r2SCAN meta-GGA run on PuCsSF2 [Cmcm] finished: calculated band gap including spin-orbit coupling = 0.00 eV
r2SCAN meta-GGA run on ZrAuZn [P-62m] finished: absolute value of the nuclear quadrupole coupling constant of zinc = 6.27 MHz, Zn NQR frequency ν_NQR (highest line) = 1.72 MHz
r2SCAN meta-GGA run on CuRuLa2N [P4/mmm] finished: cell volume per atom = 20.8 Å³ per atom
r2SCAN+U run on Fe3Ge2O8 [P21/c] finished: cell volume per atom = 11.2 Å³ per atom [measured: volume = 11.06 Å³/atom (diffraction)]
r2SCAN meta-GGA run on Ag7As [Fm-3m] finished: Ag 4d partial density of states at the Fermi level per eV per Ag atom = 0.037, As 4s partial density of states at the Fermi level per eV per As atom = 0.051, As 4p partial density of states at the Fermi level per eV per As atom = 0.48
r2SCAN meta-GGA run on Al2Cu4ZrCa [P-6m2] finished: electron occupation of the 4d subshell per zirconium atom = 3.3, barycentre of the filled part of the Zr 4d band referenced to the Fermi energy = -2.37 eV, electron occupation of the 3d subshell per copper atom = 9.7, barycentre of the filled part of the Cu 3d band referenced to the Fermi energy = -3.39 eV, electron occupation of the 3p subshell per aluminum atom = 2.8, barycentre of the filled part of the Al 3p band referenced to the Fermi energy = -2.74 eV
r2SCAN meta-GGA run on spinel cadmium aluminum selenide finished: rigidity modulus = 28.8 GPa, Young's modulus E = 76.1 GPa, Poisson ratio (ν) = 0.32, theoretical density = 4.99 g/cc, hydrostatic bulk modulus = 71.3 GPa, universal elastic anisotropy index = 2.0 [measured: density = 5.13 g/cm³ (spinel, high-pressure phase, made at 4.5 GPa and 400 C, X-ray density); CdAl2Se4 (tetragonal, chalcopyrite type, I-4): bulk modulus = 52.1 GPa (Birch-Murnaghan fit)]
r2SCAN meta-GGA run on LaNiAu [C2/m] finished: elastic modulus c44 = 28.9 GPa, elastic modulus c55 = 6.7 GPa, elastic modulus c66 = 15.5 GPa, elastic modulus c15 = 12.6 GPa, elastic modulus c25 = 9.9 GPa, elastic modulus c35 = -4.7 GPa
r2SCAN+rVV10 run on C27H18Br2 [C2] finished: calculated E_gap = 3.31 eV
r2SCAN meta-GGA run on Pt2Pd6Mg [P42/mnm] finished: colour parameter L* = 86, a* (CIELAB colour) = 0.00, yellowness (b*) = 4, chroma in the CIE L*a*b* colour space = 4
r2SCAN meta-GGA run on PaCoAu [Cmcm] finished: ⟨ε_2^inter⟩ (800–2500 nm) = 34
r2SCAN meta-GGA run on Mn21Cr2C6 [P1] finished: elastic modulus c44 = 96.8 GPa, elastic modulus c55 = 93.3 GPa, elastic modulus c66 = 109 GPa, elastic modulus c14 = 1.8 GPa, elastic modulus c15 = 2.6 GPa, elastic modulus c16 = 3.8 GPa